Calculated properties

Within MACE-MPA-0 (machine-learned potential), TiNiSi4 [P2/c] (at 2.5 GPa) is found to have a mean atomic volume of 13 A^3/atom.
Within GGA-PBE, Cd2SnMgO4 [Pmm2] is found to have a mean atomic volume of 16 A^3/atom.
Within PET-OMat-S (machine-learned potential), CaCN2 [R-3m] (-1.2% uniaxial strain along [11-20]) is found to have a mean atomic volume of 15 A^3/atom. In the lab, unstrained CaCN2 (R-3m) shows a volume of 14.54 Å³/atom (diffraction).
Within DFT-LDA, Co2TiAl4 [Cm] (-1.5% strain applied along the [001] axis) is found to have a mean atomic volume of 13 A^3/atom.
CrAlO2Cl2 [Pmm2] was studied in LDA+U, where its mean atomic volume equals 15 A^3/atom.
Within GFN1-xTB (tight binding), B2AsN [R3m] is found to have a mean atomic volume of 10 A^3/atom.
Within GGA-PBE, Ge2N2O [Cc] is found to have a mean atomic volume of 10 A^3/atom. In experiments on Ge2N2O (Cmc21), the volume is 13.68 Å³/atom (diffraction).
Within PBE+U, K3V8O17 [Cm] is found to have a mean atomic volume of 13 A^3/atom.
ordered GaTe0.5Se0.5 [P-3m1] (+1% (0001) biaxial strain) was studied in MACE-MPA-0+D3(BJ) (machine-learned potential), where its mean atomic volume equals 27 A^3/atom.
Within r²SCAN, cubic perovskite PbTiO3 is found to have a mean atomic volume of 12 A^3/atom. Experimentally, PbTiO3 (P4mm) has a volume of 12.62 Å³/atom (298 K, diffraction).
ordered Ta0.5Nb0.5W [F-43m] (at 12 GPa) was studied in GGA-PBEsol, where its mean atomic volume equals 16 A^3/atom.
Within r²SCAN+D3(BJ), InP is found to have a mean atomic volume of 25 A^3/atom. Experiment gives InP (F-43m) a volume of 25.27 Å³/atom (diffraction).
LaYIn2O6 [P4/mmm] was studied in SevenNet-0 (machine-learned potential), where its mean atomic volume equals 14 A^3/atom.
Mg2Cd [Cmcm] was studied in DFT-LDA, where its mean atomic volume equals 20 A^3/atom.
Within GGA-PBEsol, Mn5Cu3 [I4/mmm] (remark: not the ground state; doubtful) is found to have a mean atomic volume of 11 A^3/atom.
ordered HgTe0.25Se0.75 [P-43m] (+3% (001) biaxial strain) was studied in GGA-PBE, where its mean atomic volume equals 33 A^3/atom.
Within GGA-PBEsol, BP [Fm-3m] is found to have a mean atomic volume of 10 A^3/atom. When BP (F-43m) is measured, the volume is 11.77 Å³/atom (diffraction).
AuAgHg6 [R-3m] was studied in GGA-PBE, where its mean atomic volume equals 26 A^3/atom.
MgHg7O8 [P3m1] was studied in SevenNet-0 (machine-learned potential), where its mean atomic volume equals 18 A^3/atom.
KLaPdO3 [C2/m] (-0.8% (010) biaxial strain) was studied in GGA-PBE, where its mean atomic volume equals 16 A^3/atom. Measurements on unstrained KLaPdO3 (C2/m) find a volume of 15.97 Å³/atom (294 K, diffraction).
Within PET-MAD-S 1.6 (machine-learned potential), MgV2O6 [C2/m] (at 2 GPa) is found to have a mean atomic volume of 11 A^3/atom. Experiment gives MgV2O6 (C2/m) at ambient pressure a volume of 11.28 Å³/atom (diffraction).
CdZn3O4 [P3m1] was studied in GGA-PBEsol, where its mean atomic volume equals 13 A^3/atom.
Al3PAsSb [P3m1] was studied in PET-OMat-S (machine-learned potential), where its mean atomic volume equals 25 A^3/atom.
ordered SrZr0.5Ti0.5O3 [P4mm] was studied in PBE+rVV10L, where its mean atomic volume equals 13 A^3/atom.
Within r²SCAN, In2GaP3 [I-4m2] is found to have a mean atomic volume of 24 A^3/atom.
Within PBEsol+U, hexagonal close-packed Lu is found to have a mean atomic volume of 28 A^3/atom. As measured, it has a volume of 29.50 Å³/atom (diffraction).
Within PBE+D3(BJ)-ATM, α-cristobalite SiO2 [P41212] is found to have a mean atomic volume of 14 A^3/atom. Experiment gives SiO2 (P41212) a volume of 14.35 Å³/atom (diffraction).
Within GGA-PBE, ordered Sc0.8In0.2N [I4/mmm] is found to have a mean atomic volume of 12 A^3/atom.
Within GFN1-xTB (tight binding), Ga7P5As2 [R3m] (-1.5% biaxial strain in the (10-10) plane) is found to have a mean atomic volume of 22 A^3/atom.
Within DFT-LDA, PbTi2SiO8 [P3m1] (at 4 GPa) is found to have a mean atomic volume of 22 A^3/atom.
Within GGA-PBE, Zr3N2 [R-3c] is found to have a mean atomic volume of 15 A^3/atom.
Within GGA-PBE, 15R-ZnS (+0.5% strain applied along the [1-100] axis) is found to have a mean atomic volume of 20 A^3/atom. In the lab, unstrained ZnS (15-layer polytype, R3m) shows a volume of 19.85 Å³/atom (diffraction).